At the PET-OMAD-S (machine-learned potential) level, rhombohedral KLaAsCl (space group R3m) shows a wavenumber of the lowest-lying optical phonon at the Brillouin zone centre (negative if imaginary) of 80.62 cm⁻¹.
According to r2SCAN, rhombohedral K-Bi-Pb compound K2BiPb3 (space group R-3m) has a lattice parameter a of 6.637 angstrom, a length of lattice vector c of 16.82 angstrom, a mass density of 7.055 g/cm^3 and an avg. NN distance rNN of 3.522 angstrom.
According to PBEsol, tetragonal gallium aluminum carbide (Ga2AlC2) (space group I4/mmm) (remark: without LO-TO splitting) has a top zone-centre optical mode of 687 cm⁻¹.
According to PET-MAD-S 1.6 (machine-learned potential), orthorhombic SiGe (space group Amm2) (under biaxial strain of +1.2% in the (100) plane) has an average volume per atom of 22 Å³ per atom.
At the PET-MAD-S 1.6 (machine-learned potential) level, GeSi7 (space group Pm) (-1.2% uniaxial strain along [001]) shows a wavenumber of the lowest-lying optical phonon at the Brillouin zone centre (negative if imaginary) of 94.89 cm⁻¹.
At the optB88-vdW level, monoclinic W4S3Se2Te3 (space group Pm) (under biaxial strain of +1.5% in the (001) plane) shows an elastic strain energy of 6.274 meV/atom and an avg. in-plane stress (+ = tension) of 2.761 GPa.
At the LDA level, rhombohedral ZnMnSeTe (space group R-3m) (constrained to the CdMnSeTe lattice) shows a net spin moment of 0.9 Bohr magnetons per atom.
According to PBEsol, tetragonal tungsten molybdenum oxide (WMoO6) (space group P4/mmm) has a lattice parameter a of 3.800 angstrom, a length of lattice vector c of 7.599 angstrom, a mass density of 5.689 g/cm^3 and an avg. NN distance rNN of 1.898 angstrom.
According to LDA, monoclinic indium gallium phosphide (In5GaP6) (space group Pm) (-3% [010] uniaxial strain) has a lattice parameter a of 7.134 angstrom, a unit-cell parameter b of 3.949 angstrom, a length of lattice vector c of 10.04 angstrom, a mass density of 4.872 g/cm^3, an avg. NN distance rNN of 2.451 angstrom and a shortest P–neighbor distance in the first coordination shell of 2.349 angstrom.
At the HSE06@PBE level, orthorhombic hafnium tin sulfide (HfSnS4) (space group Imma) shows a calculated band-gap energy of 1.2 eV.
As measured, ZrO2 (P21/c) has a volume of 11.74 Å³/atom (diffraction). At the PBEsol level, anatase-type ZrO2 shows an average volume per atom of 14 Å³ per atom.
According to HSE06, SrCaTi2O6 (space group I-42m) (-3.6% biaxial strain in the (001) plane, other dimensions held) has a calculated minimum direct band gap of 3.897 eV.